DFT results

Co2AlSi2 (space group P-3m1)
functional: r2SCAN
intrinsic resistivity at 300 K: 8.3 micro-ohm cm

ordered Mg0.4Cd0.6Te (space group R-3m)
functional: LDA (VWN)
electronic density of states near the Fermi level (within about 0.2 eV): 0.359 states/eV per atom

K3SH (space group Pm-3m)
functional: r2SCAN
ΔH_f: -0.80 eV per atom

AlN (space group Fm-3m), -0.8% uniaxial strain along [111]
functional: PBEsol
elastic strain energy: 1.136 meV/atom
axial stress under uniaxial loading (tensile positive): -5.380 GPa

Sr2AgZn (space group P4/mmm)
functional: r2SCAN
lattice parameter a: 3.900 angstrom
c: 7.778 angstrom
crystal density: 4.892 g cm⁻³
average nearest-neighbour interatomic distance: 3.368 angstrom

Ge3SeTe2 (space group P3m1)
functional: GLLB-SC
calculated electronic band gap: 0.88 eV

Sc2TiGeC (space group P4/mmm)
functional: rVV10
remark: doubtful: it includes the strain energy of another functional's geometry
ΔH_f: -0.65 eV per atom

2H-elemental silver
functional: HSE06
remark: without LO-TO splitting
highest phonon wavenumber at q = 0 (without LO–TO splitting): 162 1/cm

B2 VRu (space group Pm-3m), under biaxial strain of +1.5% in the (110) plane
functional: TM
V/N: 13.5 A^3/atom
lab value: unstrained VRu (Pm-3m): volume 13.50 Å³/atom (diffraction)

AlPO4 (aluminum orthophosphate) (space group I-4)
functional: PBEsol
remark: without LO-TO splitting
highest phonon wavenumber at q = 0 (without LO–TO splitting): 1093 1/cm

Zn2SeTe (space group P4/mmm)
functional: MS2
calculated electronic band gap: 0.00 eV
lab value: ZnSe0.5Te0.5 (alloy, F-43m): band gap 2.3 eV

ZrNbAs (space group I4/mmm), under biaxial strain of -0.8% in the (001) plane
functional: HISS
remark: without LO-TO splitting
highest phonon wavenumber at q = 0 (without LO–TO splitting): 309 1/cm

FeSi (iron monosilicide) (space group Pm-3m)
functional: MS2
electronic density of states near the Fermi level (within about 0.2 eV): 0.064 states/eV per atom

Hf2SnPtS8 (space group P3m1)
functional: optB88-vdW
calculated electronic band gap: 0.77 eV

TaW2Mo5 (space group I4/mmm)
functional: PET-OMAD-S (machine-learned potential)
V/N: 15.7 A^3/atom

ZrTa2W3 (space group P4/mmm)
functional: r2SCAN
ρλ along the c-axis: 12.53 10⁻¹⁶ Ω m²